- orthorhombic perovskite NaOsO₃: BEEF-vdW (remark: in its own antiferromagnetic order) net spin moment 0.00 μB/atom
- LaRu4Sb12 in Im-3: rVV10 average volume per atom 25.2 Å3/atom
- NiAs-type nickel(II) sulfide: PBE+U elastic stiffness c33 160 GPa, elastic stiffness c44 30.5 GPa, elastic stiffness c66 41.0 GPa
- yttrium gallium garnet (Y₃Ga₅O₁₂): DFT (PBE) bulk modulus K 154 GPa [measured: bulk modulus = 175 GPa (garnet, single crystal, from measured elastic constants, Brillouin scattering)]
- palladium iodate in Pbca: DFT (PBE) average volume per atom 17.5 Å3/atom [measured: volume = 14.76 Å³/atom (293 K, diffraction)]
- FeB-type YPt in Pnma: DFT (PBE) lattice parameter a 7.065 Å, unit-cell edge length b 4.529 Å, c-axis lattice parameter 5.585 Å
- EuOs₄Sb₁₂ in Im3̄: r2SCAN meta-GGA Eu spin moment 6.86 μB, Os spin moment 0.14 μB
- rock-salt barium oxide: HSE06+D3 theoretical smallest direct band-gap energy E_g,dir 3.16 eV [measured: smallest direct gap = 3.98 eV (NaCl type, single crystal, 2 K, direct gap at X point)]